Computed values

Task: estimate the DFT-HSE06 result for a (0001)-oriented Mg₂PdAl surface [P6₃/mmc] (8.6 Å film).
Answer: density of states within about 0.2 eV of the Fermi level 0.259 states/eV per atom

Q: What does DFT-HSE06 give for VHfTaO₆ [P4₂nm]?
A: The computed band gap is 2.91 eV.

Task: estimate the HSE12s result for Au₆Ag₅Sn [C2/m].
Answer: density of states within about 0.4 eV of the Fermi level 0.236 states/eV per atom

Task: estimate the DFT-r2SCAN result for Li substituting for Cu (next to 4 Al and 4 Cu) in β1-Cu₃Al (16.7% Li).
Answer: lattice constant a 5.799 Å, mean distance from the doped site to its 8 nearest neighbours 2.519 Å and change in volume per atom 0.911 %

Task: estimate the DFT-r2SCAN result for Zn substituting for Co (site 1 of 2) in Y₅Co₂Si [Fmmm] (1 in 8).
Answer: substitution energy -0.64 eV

Q: What does DFT-PBEsol give for a neutral Cl vacancy defect in CsClF₂ [Pnnm] (32-atom cell)?
A: The computed widest gap near the Fermi level is 3.767 eV and the computed gap between filled and empty levels is 0.000 eV.

Q: What does DFT-PBEsol give for Pt₄AgZn₅ [P4/mmm]?
A: The elastic constant C33 is 207.8 GPa, the elastic constant C44 is 78.01 GPa, the Poisson's ratio (Hill average) is 0.328, the longitudinal speed of sound in a polycrystal is 4.324 km/s, the transverse speed of sound in a polycrystal is 2.188 km/s and the elastic Debye temperature is 301.3 K.

Task: estimate the DFT-PBEsol result for Hf substituting for Zr (next to 12 Cr and 4 Zr) in Zr3Cr8Al [P3m1] (1 in 9).
Answer: substitution energy -0.20 eV

Q: What does DFT-PBEsol give for a neutral Pd vacancy defect (site 4 of 5) in TiPd₁₄Sn [P4/mmm] (32-atom cell)?
A: The density of states within about 0.4 eV of the Fermi level is 0.988 states/eV per atom.

Task: estimate the DFT-r2SCAN result for a (110)-oriented TiRu₂Ni₃Al₄ surface [P4mm] (6.3 Å film).
Answer: density of states within about 0.2 eV of the Fermi level 0.493 states/eV per atom

Q: What does DFT-HSE06 give for Pb substituting for In (next to 3 As and 1 P) in In₄Ga₂PAs₅ [C2] (1 in 12)?
A: The computed gap between filled and empty levels is 0.000 eV.

Task: estimate the r2SCAN+rVV10 result for Ge substituting for S in 2H-NbS₂ (1 in 16).
Answer: density of states within about 0.4 eV of the Fermi level 0.493 states/eV per atom

Task: estimate the HISS result for Mg₆Pd₅Sn [Immm].
Answer: density of states within about 0.4 eV of the Fermi level 0.257 states/eV per atom

Q: What does DFT-PBEsol give for Ga substituting for Mg in MgO (3.7% Ga) (remark: doubtful)?
A: The net spin moment of the cell is 0.926 μB and the largest spin moment on one atom is 0.199 μB.

Task: estimate the DFT (LDA) result for a neutral Ga vacancy defect (site 2 of 3) in ZnGa₈Al₂ [P4/mmm] (33-atom cell).
Answer: density of states within about 0.4 eV of the Fermi level 0.386 states/eV per atom

Q: What does PBEsol0 give for K₂MgZrSeS₃ [Pm]?
A: The computed band gap is 2.46 eV.

Task: estimate the DFT-r2SCAN result for the (010) surface of Ag2Al [P21/m] (7.5 Å film).
Answer: density of states within about 0.2 eV of the Fermi level 0.256 states/eV per atom

Task: estimate the DFT-r2SCAN result for a neutral interstitial He atom in ZnInF₅ [C2/c] (28-atom cell, from the pure elements).
Answer: formation energy 0.34 eV

Q: What does DFT-r2SCAN give for LaGe5 [Immm]?
A: The lattice constant a is 3.985 Å, the lattice constant b is 6.330 Å and the lattice constant c is 10.07 Å.
In experiments on it, a = 4.029, b = 6.307, c = 9.978 Å (single crystal, single-crystal X-ray diffraction, on the paper's own axes).

Task: estimate the DFT-r2SCAN result for the (100) surface of Sc4FeRh3 [I4/mmm] (6.7 Å film).
Answer: magnetic moment 0.22 μB per atom

Q: What does MS1 give for La₂SeS₃ [Pc] (remark: doubtful: it includes the strain energy of another functional's geometry)?
A: The energy of mixing from LaSe2 and LaS2 in the P21/c structure is -5.885 meV/atom.

Q: What does DFT-r2SCAN give for a neutral Pd vacancy defect (next to 4 La and 8 Pd) in LaPd₆Bi [P4/mmm] (32-atom cell, from the pure elements)?
A: The formation energy is 1.28 eV.

Q: What does DFT-HSE06 give for the (010) surface of Zr2ZnAl [Amm2] (6.7 Å film)?
A: The work function is 3.34 eV.

Task: estimate the HSEsol result for a neutral Pt vacancy defect (next to 6 Al, 2 Pt, 2 Ta and 2 Ti) in TiTaPt₂Al₄ [Pmm2] (32-atom cell).
Answer: density of states within about 0.4 eV of the Fermi level 0.471 states/eV per atom

Task: estimate the rMS-RPBEl result for Si substituting for As (site 2 of 4) in Mn₄As₆S₃ [R3m] (1 in 12) (remark: doubtful: it includes the strain energy of another functional's geometry).
Answer: substitution energy 0.33 eV

Q: What does DFT-PBEsol give for W2Mo5C7 [P-6m2]?
A: The elastic constant C33 is 918.8 GPa, the elastic constant C44 is 288.9 GPa and the Poisson's ratio (Hill average) is 0.214.

Q: What does optB88-vdW give for Cd substituting for Mg (next to 1 Mg, 9 Ni, 3 Rh and 3 Y) in Mg3YRhNi7 [Cm] (1 in 9)?
A: The density of states within about 0.4 eV of the Fermi level is 0.937 states/eV per atom.

Task: estimate the MACE-MPA-0 (machine-learned potential) result for NiSnSb [Pmn2₁] (remark: doubtful: it relaxed to a cell whose proportions differ from the given one's by over 8%; without LO-TO splitting).
Answer: highest zone-center phonon 229 cm⁻¹

Task: estimate the r2SCAN+D3(BJ) result for BiRhBr6 [C2].
Answer: volume 31.1 Å³ per atom

Task: estimate the rev-vdW-DF2 result for Sb substituting for Bi (site 2 of 2) in Sr₃BiO₆ [R3̄] (1 in 4).
Answer: substitution energy -1.49 eV

Task: estimate the N12 result for a (112̄0)-oriented Ti₃AgTe₆ surface [R3̄] (9.8 Å film).
Answer: density of states within about 0.2 eV of the Fermi level 0.567 states/eV per atom

Q: What does SevenNet-l3i5 (machine-learned potential) give for neutral antisite Pt on the Ga sublattice in Sr₃PtGa₃Ge₂ [P31m] (27-atom cell, from the pure elements)?
A: The formation energy is -0.70 eV.